Calculated properties

We ran DFT (PBEsol) on NiZnAs in F-43m and found that its density of states within about 0.2 eV of the Fermi energy is 0.399 states/eV per atom, its mean carrier speed at the Fermi energy is 7.195 10⁵ m/s, its isotropic shear modulus μ (Hill approximation) is 31.77 GPa, its Young's modulus (Voigt–Reuss–Hill average) is 87.95 GPa, its elastic stiffness constant C11 is 163.1 GPa and its elastic stiffness constant C12 is 108.3 GPa.

We ran HSE03+SOC on ZnSnGePAs in P1 ((001) biaxial strain, ε = +2%) and found that its calculated lowest direct bandgap is 0.489 eV.

When Gd3Co2Zn in P4/mmm (on the lattice of Lu3Co2Zn) is calculated with PET-OMat-S (machine-learned potential), the isotropic shear modulus μ (Hill approximation) is 39.01 GPa, the Young's modulus (Voigt–Reuss–Hill average) is 103.2 GPa, the elastic stiffness constant C11 is 149.0 GPa, the elastic stiffness constant C12 is 72.92 GPa, the elastic stiffness constant C13 is 71.98 GPa and the elastic stiffness constant C33 is 144.9 GPa.

We ran HSE06 hybrid DFT on MnSeO4 in Cmcm ((001) biaxial strain, ε = -0.75%) and found that its net magnetization is 0.83 μB/atom.

We ran rev-vdW-DF2 on Ba2CdS3 in Pnma (+3.6% shear, axes [100] and [001]) and found that its total energy per atom referenced to zero strain is 2.916 meV/atom and its shear stress is 0.899 GPa.

When KMnOSe in P4/nmm is calculated with r2SCAN+rVV10 (remark: not the ground state; doubtful: it includes the strain energy of another functional's geometry), the ΔE_f is -1.04 eV per atom.

We ran CHGNet 0.3.0 (machine-learned potential) on BaSnV2O8 in P-3m1 and found that its lowest optical phonon frequency at Γ (imaginary shown as negative) is -50.85 cm^-1.

We ran HSE06 hybrid DFT on BaSr2Ti3O9 in P4/mmm and found that its calculated lowest direct bandgap is 3.547 eV.

We ran DFT (PBEsol) on hcp In and found that its density of states within about 0.2 eV of the Fermi energy is 0.457 states/eV per atom, its mean carrier speed at the Fermi energy is 13.77 10⁵ m/s, its isotropic shear modulus μ (Hill approximation) is 3.20 GPa, its Young's modulus (Voigt–Reuss–Hill average) is 9.38 GPa, its relative energy vs. the I4/mmm polymorph is 5.21 meV/atom and its polycrystalline Poisson's ratio ν (Hill average) is 0.464. Experiment gives In (I4/mmm) a shear modulus of 3.7 GPa. Experiment gives In (tetragonal (tI2), I4/mmm) a Young's modulus of 10.6 GPa (298 K). Experiment gives In (tetragonal, I4/mmm) a Poisson's ratio of 0.4498.

We ran r2SCAN meta-GGA on ThSi2-type YSi2 in I41/amd and found that its density of states within about 0.2 eV of the Fermi energy is 0.403 states/eV per atom.

When Mo4GeC2As in P-6m2 (fixed Cr4GeC2As cell) is calculated with r2SCAN meta-GGA, the mean nearest-neighbour (NN) spacing is 2.194 Å and the average of the 3 shortest interatomic distances from the Mo site is 2.073 Å.

We ran rSCAN on Ni2GeSi in Pmc21 (+1.6% axial strain in the [100] direction) and found that its calculated band gap is 0.00 eV.

When W2MoCo in R-3m is calculated with DFT (PBEsol), the density of states within about 0.2 eV of the Fermi energy is 0.976 states/eV per atom, the mean carrier speed at the Fermi energy is 3.957 10⁵ m/s, the spin polarization ratio near the Fermi energy is -7.10 % and the maximum local spin moment is 0.751 μ_B.

When Na2MnTeO6 in R3 (↑↓↑↓ spin stacking of (10-10) planes) is calculated with HSE06 hybrid DFT, the net magnetization is 0.00 μB/atom.

We ran SevenNet-0 (machine-learned potential) on ScTiTaO6 in P-31c (remark: without LO-TO splitting) and found that its top zone-centre optical mode is 711 cm^-1.

We ran MACE-MPA-0 (machine-learned potential) on NbV5 in Cmmm and found that its bulk modulus K is 164 GPa.

When zinc-blende HgSe in F-43m (fixed CdSe cell) is calculated with DFT-LDA (remark: without LO-TO splitting), the top zone-centre optical mode is 144 cm^-1. As measured, unstrained HgSe (F-43m) has a highest zone-centre phonon of 133 cm⁻¹ (90 K, Raman scattering).

When C6H5FN2 in P-1 is calculated with r2SCAN+D3(BJ) (remark: doubtful), the CBM effective mass is 5.38 mₑ.

We ran DFT (PBEsol) on Pd6Ni in C2/m and found that its density of states within about 0.2 eV of the Fermi energy is 1.750 states/eV per atom, its spin polarization ratio near the Fermi energy is -45.39 % and its maximum local spin moment is 0.957 μ_B.

When SrCa2In2As4 in P1 (P1 ordering) is calculated with DFT (PBEsol), the calculated band gap is 0.22 eV.

When NaRhSe2 in R-3m is calculated with DFT-LDA (remark: doubtful: it includes the strain energy of another functional's geometry), the ΔE_f is -0.69 eV per atom.

When Mg8TiSi3O16 in Pm is calculated with MACE-MPA-0+D3(BJ) (machine-learned potential), the ΔE_f is -3.04 eV per atom.

When Ta2Rh2GaAl in P-6m2 is calculated with MACE-MPA-0 (machine-learned potential), the elastic stiffness constant C44 is 31.64 GPa, the polycrystalline Poisson's ratio ν (Hill average) is 0.384, the aggregate compressional wave velocity V_P is 4.872 km/s, the polycrystalline shear wave velocity is 2.114 km/s and the Debye temperature Θ_D from the average sound velocity is 285.5 K.

We ran PBEsol+DMFT on TiTe in P-6m2 (fixed ZrTe cell) and found that its calculated band gap is 0.00 eV.

When cubic Laves phase TiCo2 is calculated with PBEsol+SOC, the density of states within about 0.2 eV of the Fermi energy is 1.400 states/eV per atom.

When PuSi in F-43m is calculated with HISS (remark: not the ground state), the net magnetization is 2.01 μB/atom. Experimentally, PuSi (Pnma) has a saturation moment per atom of 0.165 μB (saturation magnetisation).

When LuScSi in I4/mmm is calculated with PET-OMat-S (machine-learned potential), the volume is 21.8 A^3/atom.

When Li2RuO3 in Immm is calculated with SOGGA11, the net magnetization is 0.16 μB/atom.

We ran HSE06 hybrid DFT on La3LuSc2O9 in P3m1 (-2% biaxial strain in the (0001) plane) and found that its CBM effective mass is 1.55 mₑ.

We ran HSE06 hybrid DFT on NbIr4Al in F-43m and found that its density of states within about 0.2 eV of the Fermi energy is 0.638 states/eV per atom.

When CdB2Te4 in I422 (fixed PbB2Te4 cell) is calculated with r2SCAN meta-GGA, the density of states within about 0.2 eV of the Fermi energy is 0.106 states/eV per atom.

When SiGeO4 in I-4 (+1.8% shear, axes [100] and [001]) is calculated with HSE06 hybrid DFT, the CBM effective mass is 0.53 mₑ.